Formula; Space group; System; Theory; Result; measured
Ge3N4; P31c; C substituting for N (site 3 of 4), 1 in 16; DFT (PBE); "a-axis lattice constant 8.413 Å; c-axis length 5.959 Å; ⟨d_NN⟩ (dopant site, 3-fold coordination) 1.919 Å; lattice volume change on a per-atom basis 0.868 %"; -
Ga; Cmce; -; DFT (PBE); "a-axis lattice constant 4.587 Å; lattice constant b 7.783 Å; c-axis length 4.604 Å"; a = 4.511, b = 7.645, c = 4.517 Å (diffraction, on the paper's own axes)
rhombohedral InGaTe₂; R3̄m; -; DFT (r2SCAN); "a-axis lattice constant 4.273 Å; c-axis length 21.08 Å"; -
rhombohedral PtPd₂Bi₃; R3̄c; -; DFT (PBEsol); "a-axis lattice constant 7.447 Å; c-axis length 16.70 Å; volumetric mass density 12.86 g/cc; average distance from each atom to its closest neighbor 2.809 Å; shortest nearest-neighbor distance 2.776 Å"; -